Calculations on neutral boron at an interstitial site (Bᵢ) in Ca₃YAl₈ (#156) (36-site supercell) with r2SCAN-L yield a density of states N(E) averaged over approximately EF ± 0.4 eV of 0.465 states/eV per atom. With DFT-HSE06, we obtain for a thin (110)-oriented layer of ScAu (ca. 14 Å thick, outermost scandium exchanged for lithium) a density of states N(E) averaged over approximately EF ± 0.2 eV of 0.479 states/eV per atom. With MACE-MPA-0 (machine-learned potential), we obtain for Sr₅N₂Se₂ (#12) an incompressibility of 44 GPa. Calculations on the (100) surface of HfGaAl (P4/nmm) (9.6 Å film) with OFR2 yield a density of states N(E) averaged over approximately EF ± 0.2 eV of 0.585 states/eV per atom. With DFT-r2SCAN, we obtain for an indium substitutional on mercury (InHg) in AgHg₂AlSe₄ (#121) (1 in every 8 substituted) a lattice parameter along the a axis of 6.119 angstrom, a unit-cell parameter c of 11.65 angstrom, a ⟨d⟩ from the doped site to its 4 NNs of 2.647 angstrom and a volume change per atom of 0.966 %. With PET-OMAD-S+D3(BJ) (machine-learned potential), we obtain for Ba₂SrV₂O₈ (#166) a ΘD (elastic) of 365.0 K. Calculations on the (10-10) surface plane of Ba₂MgAu₆Si (#166) (7.8 Å thick film) with DFT (LDA) (remark: doubtful: it includes the strain energy of another functional's geometry) yield a surface energy of 0.97 J/m². Calculations on Nb2NiPt (C2/m) with DFT-PBEsol (remark: doubtful: the cell and its end members may not have kept one structure) yield an enthalpy of mixing ΔH_mix from the Pmma end members NbPt and NbNi of 17.80 meV per atom. With DFT-HSE06, we obtain for Rb₄AuBr₃ (#65) a calculated largest energy gap near the Fermi level of 3.925 eV and a calculated energy of the lowest unoccupied state relative to the highest occupied state of 3.925 eV. With DFT-r2SCAN, we obtain for TiTa₂Nb₂C₄ (#8) an atomic volume of 12.2 Å3/atom. Calculations on MgCdZn₄S₆ (#160) with DFT-r2SCAN yield a lattice parameter along the a axis of 3.890 angstrom and a unit-cell parameter c of 57.65 angstrom. With AM05, we obtain for CdPbS₂ (#12) a calculated bandgap of 0.56 eV. Calculations on the (100) surface plane of tetragonal CsAgCl₂ (9.9 Å thick film) with DFT (LDA) yield a surface energy of 0.31 J/m². With DFT-r2SCAN, we obtain for Na₂HgF₄ (#12) a lattice parameter along the a axis of 12.20 angstrom, a unit-cell edge length b of 3.351 angstrom, a unit-cell parameter c of 5.663 angstrom, a mass density of 5.186 g/cm3, a mean nearest-neighbour distance of 2.194 angstrom and a β (conventional cell) of 116.9 °. Calculations on a neutral Pt vacancy (site 1 of 2) in TiPt4S10 (P-3m1) (45-atom cell) with AK13 yield a calculated energy of the lowest unoccupied state relative to the highest occupied state of 0.000 eV. With DFT-PBEsol, we obtain for indium bismuthide (#129) a density of states N(E) averaged over approximately EF ± 0.4 eV of 0.355 states/eV per atom. Calculations on an aluminum substitutional on platinum (AlPt) in L12 TiPt₃ (#221) (1 in every 24 substituted) with HSE03 yield a density of states N(E) averaged over approximately EF ± 0.4 eV of 0.625 states/eV per atom. Calculations on Nb2WGe2 (P4/mbm) with DFT-r2SCAN yield an incompressibility of 206 GPa. With DFT-r2SCAN, we obtain for a manganese substitutional on iridium (MnIr) (site 2 of 2) in Zr₂CrIr₂CuAl₂ (#115) (1 in every 8 substituted) (remark: doubtful) an energy of substitution of 2.20 eV. With DFT-r2SCAN, we obtain for the (100) surface plane of FePt₄Ni₃ (#139) (7.6 Å thick film) a net magnetization of 0.98 μB/atom. With DFT-PBEsol, we obtain for a bromine substitutional on carbon (BrC) in aluminum tetraoxycarbide (#36) (1 in every 6 substituted) a net magnetic moment of the simulation cell (spin only) of 1 μB and a largest atomic spin magnetic moment of 0.085 μB. With DFT-r2SCAN, we obtain for rock-salt tin selenide (#225) a lattice parameter along the a axis of 6.019 angstrom. In experiments on it, a = 6.02 Å (cF8). With N12-SX, we obtain for Cs3Bi2Cl9 (P321) a calculated bandgap of 4.00 eV. In experiments on Cs3Bi2Cl9 (Pnma), the optical gap is 3.28 eV (the energy of the exciton peak, at room temperature, by spectroscopic ellipsometry, on a single crystal). With DFT-PBEsol, we obtain for the (010) surface plane of barium carbide (#15) (4.7 Å thick film) a CBM depth below vacuum of 1.57 eV.